DFT results

GaCu<sub>6</sub>Sb (Pmm2) / PET-OMat-S (machine-learned potential) (remark: without LO-TO splitting) / highest optical phonon frequency at Γ: 221 cm⁻¹
CoLiN (Pmn2<sub>1</sub>), (010) in-plane biaxial strain of +3% / DFT (r2SCAN) / V/N: 9.7 Å3/atom
CsCl-type SrO / PBEsol+D3 / average electron effective mass: 0.47 mₑ [lab value: SrO (Fm-3m): electron mass 0.77 m_e (polaron, Hall mobility)]
Ni<sub>7</sub>LaO<sub>12</sub> (Im-3), pressure: 9 GPa / hybrid DFT (HSE06) / net magnetization: 0.35 μB per atom
zinc-blende CdS, +0.75% [110]/[001] shear strain / DFT (LDA) / hole effective mass (harmonic mean over directions): 0.245 mₑ / E<sub>strained</sub> − E<sub>unstrained</sub>: 0.114 meV/atom / τ<sub>shear</sub>: 0.202 GPa [lab value: unstrained CdS (wurtzite, P63mc): hole mass 0.8 m_e]
Pb2SnZr3O9 (Cmmm) / GW (G0W0@r2SCAN) / calculated bandgap: 2.81 eV
WZrSe<sub>4</sub> (P2/m) / revTPSS / electronic DOS in a window of about ±0.2 eV centered on the Fermi energy: 0.549 states/eV per atom
YCaSe<sub>2</sub> (R-3m), (0001) in-plane biaxial strain of +4.5% / hybrid DFT (HSE06) / calculated bandgap: 0.00 eV
Rb2KAs (P63/mmc) / DFT (PBEsol) / V/N: 39.7 Å3/atom
Ru21B6Sn2 (Fm-3m) / MACE-MPA-0 (machine-learned potential) / polycrystalline shear modulus in the Voigt-Reuss-Hill approximation: 109.1 GPa / VRH Young's modulus: 291.1 GPa / C11: 433.1 GPa / C12: 221.7 GPa / C44: 111.4 GPa / ν<sub>H</sub>: 0.334
CH3N3O2Se (P-1) / HSE06+D3 / calculated minimum direct band gap: 5.206 eV
SnO<sub>2</sub> (P2<sub>1</sub>/c) / PET-OMAD-S (machine-learned potential) / V/N: 13.9 Å3/atom [lab value: SnO2 (P42/mnm): volume 11.91 Å³/atom (diffraction)]
LaCoNiGa5 (C2/m) / SevenNet-0 (machine-learned potential) / polycrystalline shear modulus in the Voigt-Reuss-Hill approximation: 20.96 GPa / VRH Young's modulus: 58.26 GPa / Γ-point frequency of the computational cell's topmost phonon branch: 298.1 cm⁻¹ / energy relative to the ordered Imm2 structure: 2.843 meV/atom / ν<sub>H</sub>: 0.390 / v<sub>L</sub> (polycrystal): 3.979 km/s
ZnPb<sub>3</sub>S<sub>4</sub> (P-43m) / MACE-MPA-0 (machine-learned potential) / E<sub>form</sub>: -0.43 eV/atom
ordered Sn<sub>0.5</sub>Ge<sub>0.5</sub>Si<sub>2</sub>C<sub>2</sub> (Cm), pressure: 6 GPa / hybrid DFT (HSE06) / calculated bandgap: 0.00 eV
Zn<sub>2</sub>Sc<sub>2</sub>O<sub>5</sub> (P-3m1) / GW (G0W0@PBE) / calculated minimum direct band gap: 3.874 eV
H8NC3Cl (P21/c), +2.4% uniaxial strain along [010] / DFT (r2SCAN) / hole effective mass (harmonic mean over directions): 3.249 mₑ
ordered WTe<sub>1.75</sub>S<sub>0.25</sub> (Pm), (001) in-plane biaxial strain of +1.5% / rVV10 / V/N: 26.4 Å3/atom
fluorite-type In<sub>2</sub>Au, +3.6% [001]/[110] shear strain / HISS (remark: doubtful: the k-mesh, or the interpolation on it, may be too coarse) / electronic DOS in a window of about ±0.2 eV centered on the Fermi energy: 0.288 states/eV per atom / mean Fermi speed: 13.83 10⁵ m/s
Bi<sub>2</sub>NiSc (P4/nmm), pressure: 1.5 GPa / PET-OMat-S (machine-learned potential) / V/N: 22.1 Å3/atom
Zr3Se (Cmcm), on the lattice of Ti3Se / MACE-MPA-0 (machine-learned potential) / B<sub>0</sub>: 333 GPa
Al<sub>4</sub>CuCoW<sub>2</sub> (R-3m) / revTPSS / electronic DOS in a window of about ±0.2 eV centered on the Fermi energy: 0.677 states/eV per atom
R-Nb<sub>2</sub>O<sub>5</sub>, (010) in-plane biaxial strain of -1% / DFT (PBEsol) / average electron effective mass: 0.54 mₑ [lab value: Nb2O5 (α): electron mass 4 m_e (oxygen-deficient, n-type, Seebeck effect)]
stibivanite (Sb<sub>2</sub>VO<sub>5</sub>) (C2/c), ferromagnetic configuration / hybrid DFT (HSE06) / maximum atom-resolved spin moment: 1.053 μ_B
FeZrSi (P4/nmm) / hybrid DFT (HSE06) / B<sub>0</sub>: 151 GPa
ordered Al<sub>4.5</sub>In<sub>1.5</sub>N (P-3m1), lattice parameters set to Sc<sub>9</sub>In<sub>3</sub>N<sub>2</sub> values / hybrid DFT (HSE06) / calculated bandgap: 0.00 eV
K2NaHfOF5 (I4mm) / DFT (PBEsol) / average electron effective mass: 0.55 mₑ
IrGe4 (P3121) / DFT (PBEsol) / V/N: 17.3 Å3/atom
Cu<sub>2</sub>Sr<sub>2</sub>O<sub>5</sub> (Pbam), +2.4% uniaxial strain parallel to [100] / HSEsol / E<sub>strained</sub> − E<sub>unstrained</sub>: 2.936 meV/atom / uniaxial normal stress (compression negative): 3.236 GPa
ordered K<sub>0.25</sub>Rb<sub>0.75</sub>LiTe (I4mm) / WC (remark: doubtful) / hole effective mass (harmonic mean over directions): 0.771 mₑ
CrTeO₆ (P4/mmm) / CHGNet 0.3.0 (machine-learned potential) / C44: 39.94 GPa / ν<sub>H</sub>: 0.247 / v<sub>L</sub> (polycrystal): 7.551 km/s / v<sub>t</sub> (polycrystal): 4.375 km/s / θ<sub>D</sub> from elastic constants: 608.2 K
zircon-type ScPO4 (I41/amd), +2.4% uniaxial strain along [100] / mBJ / hole effective mass (harmonic mean over directions): 3.106 mₑ